Simulation summary

- Pd₃SnO₈ (Pm): DFT-r2SCAN V/N 12.2 Å³/atom
- CaMg₅Ta₂O₂N₆ (Cm), no spin: DFT-r2SCAN V/N 10.6 Å³/atom
- Al3BO6 (Pnma): DFT-r2SCAN V/N 8.3 Å³/atom
- Ag₂Cd₂GaAlTe₃Se₃ (P1): DFT-r2SCAN V/N 29.0 Å³/atom
- RuPtIn₂ (Fm3̄m): r²SCAN+rVV10 V/N 16.8 Å³/atom
- lead fluosilicate (R3̄m): r²SCAN+rVV10 V/N 11.8 Å³/atom
- cobalt monogermanide (Pnma), no spin: DFT-r2SCAN V/N 12.8 Å³/atom
- CsRbBiSb (P2₁2₁2₁): r²SCAN+rVV10 V/N 45.4 Å³/atom
- Ti3N2 (Pnma): DFT-r2SCAN V/N 11.3 Å³/atom
- (NH4)2HfBr6 (Fm-3m): rev-vdW-DF2 V/N 17.5 Å³/atom
- gallium(II) selenide (P3̄m1): vdW-DF-cx V/N 24.5 Å³/atom [experiment: GaSe (P63/mmc): volume 24.13 Å³/atom (diffraction)]
- TiRu₄Si₃ (I4₁/amd): DFT-r2SCAN V/N 12.7 Å³/atom